Computed values

When SnCdSeTe (P3m1) is calculated with PBEsol, the enthalpy of formation is -0.3 eV/atom.
We ran PET-MAD-S 1.6 (machine-learned potential) on Al₃P₂As (I4̄m2) (remark: without LO-TO splitting) and found that its maximum zone-center phonon frequency (no LO-TO splitting) is 444 cm⁻¹.
We ran PBEsol on Ti (P6/mmm) and found that its in-plane ρ0 × λ (⊥ c) is 13.36 10⁻¹⁶ Ω m² and its ρλ product along [001] is 14.86 10⁻¹⁶ Ω m².
We ran PBEsol on B2 GaRu and found that its DOS near EF (about ±0.2 eV) is 0.888 states/eV per atom, its avg. Fermi velocity vF is 4.823 10⁵ m/s, its directionally averaged bare plasma frequency is 7.534 eV and its directionally averaged resistivity–mean free path product is 5.705 10⁻¹⁶ Ω m².
When PtS (P42/mmc) (-1% biaxial strain in the (001) plane) is calculated with GW (G₀W₀@PBE), the calculated band gap Eg is 1.2 eV. Experiment gives unstrained PtS (P42/mmc) a band gap of 1.4 eV (powder, diffuse reflectance).
We ran r2SCAN on AlBN₂ (P3m1) and found that its me* is 0.49 mₑ.
When 2H-SnS2 (P-3m1) (+1% biaxial strain in the (0001) plane) is calculated with GW (G₀W₀@PBE), the calculated Eg (direct) is 2.180 eV. Experiment gives unstrained SnS2 (P-3m1) a smallest direct gap of 2.88 eV (optical measurement).
We ran PBEsol on Ti₃LuH₈ (Pm3̄m) and found that its density is 5.870 g cm⁻³, its average nearest-neighbor distance is 1.933 angstrom, its a is 4.521 angstrom, its average bond length from Lu to its 8 closest atoms is 2.082 angstrom and its average bond length from Ti to its 8 closest atoms is 1.920 angstrom.
When InAlP2 (P-4m2) (+1.6% biaxial strain in the (100) plane) is calculated with GLLB-SC, the me* is 0.33 mₑ.
We ran PBE+D3 on L12 AlCu3 (Pm-3m) and found that its calculated band gap Eg is 0.0 eV.
When GaB2N2P (I-4m2) (+1.2% biaxial strain in the (001) plane) is calculated with PBEsol, the a is 3.011 angstrom, the c is 12.84 angstrom, the density is 4.290 g cm⁻³, the average nearest-neighbor distance is 1.785 angstrom, the shortest center-to-vertex distance in the P coordination polyhedron is 1.914 angstrom and the maximum first-shell bond length around phosphorus is 1.914 angstrom.
We ran PET-OMAD-S (machine-learned potential) on zinc-blende indium mononitride and found that its Poisson's ratio νH in the Hill approximation is 0.325, its vL (polycrystal) is 5.385 km/s, its shear sound speed (polycrystalline) is 2.741 km/s and its Debye temperature from elastic wave velocities is 366.4 K. In the lab, InN (P63mc) shows a Debye temperature of 660 K (calorimetric, fit over narrow temperature range, heat capacity Debye fit).
We ran PBEsol on LiF (lithium fluoride) (external pressure of 12 GPa) and found that its average lattice thermal conductivity at room temperature is 37.74 W/m·K and its directionally averaged lattice thermal conductivity at room temperature without isotope scattering is 38.42 W/m·K. As measured, LiF (Fm-3m) at ambient pressure has a thermal conductivity of 17.6 W/(m K) (300 K).
We ran PET-OMAD-S (machine-learned potential) on Ga₄AsN₃ (P4̄3m) and found that its bulk elastic modulus is 132 GPa.
We ran r2SCAN on Al₂CuIr (P4/mmm) and found that its DOS near EF (about ±0.2 eV) is 0.252 states/eV per atom, its avg. Fermi velocity vF is 7.409 10⁵ m/s, its directionally averaged bare plasma frequency is 5.683 eV, its unscreened plasma energy in the basal plane is 5.144 eV, its ħω_p,c is 6.630 eV and its directionally averaged resistivity–mean free path product is 12.98 10⁻¹⁶ Ω m².
When Ni₂HfSi₂ (I4/mmm) is calculated with PBEsol, the DOS near EF (about ±0.2 eV) is 0.521 states/eV per atom, the G_Hill is 82.92 GPa, the E_Hill is 217.3 GPa, the elastic tensor component C11 is 269.6 GPa, the elastic tensor component C12 is 129.5 GPa and the elastic tensor component C13 is 158.3 GPa.
When marcasite-type RuAs2 (Pnnm) is calculated with PBEsol, the density is 8.380 g cm⁻³, the average nearest-neighbor distance is 2.434 angstrom, the a is 5.431 angstrom, the unit-cell parameter b is 6.171 angstrom, the c is 2.967 angstrom and the mean distance between the ruthenium site and the 6 closest atoms is 2.457 angstrom. Measurements on it find a density of 8.364 g/cm³ (loellingite, 298 K) and a = 5.41, b = 6.17 Å (on the paper's own axes).
When zinc-blende AlAs (F-43m) (+0.75% biaxial strain in the (110) plane) is calculated with r²SCAN+D3(BJ) (remark: without LO-TO splitting), the maximum zone-center phonon frequency (no LO-TO splitting) is 361 cm⁻¹. Experiment gives unstrained AlAs (zinc blende, F-43m) a highest zone-centre phonon of 363 cm⁻¹ (Raman).
We ran PBE on hexagonal tungsten monocarbide (P6̄m2) and found that its minimum optical phonon frequency ω_min at the Γ point (imaginary modes negative) is 564.6 cm⁻¹.
We ran PBEsol on NaP₃ (R3̄m) and found that its calculated Eg (direct) is 0.769 eV.
We ran GW (G₀W₀@PBE) on B1 barium monotelluride (external pressure of 2 GPa) and found that its calculated Eg (direct) is 2.672 eV.
When Zn₂STe (P4̄m2) is calculated with PBEsol, the minimum optical phonon frequency ω_min at the Γ point (imaginary modes negative) is 66.72 cm⁻¹, the average lattice thermal conductivity at room temperature is 12.24 W/m·K, the 300 K lattice thermal conductivity (LTC) transverse to the c axis is 13.08 W/m·K, the κph ∥ c at room temperature is 10.56 W/m·K and the directionally averaged lattice thermal conductivity at room temperature without isotope scattering is 12.83 W/m·K.
We ran PBE+D3 on cubic BAs (F-43m) and found that its calculated Eg (direct) is 3.267 eV. Experiment gives BAs (F-43m) a smallest direct gap of 4.12 eV (298 K, ellipsometry).
When A15 IrV₃ is calculated with PBEsol (remark: without LO-TO splitting), the maximum zone-center phonon frequency (no LO-TO splitting) is 334 cm⁻¹.